HoMo3B7 (Pnma): calculated and measured properties

Volume. Calculations give 9.91 Å³/atom with DFT (r2SCAN). In the lab it is 9.96 Å³/atom (diffraction).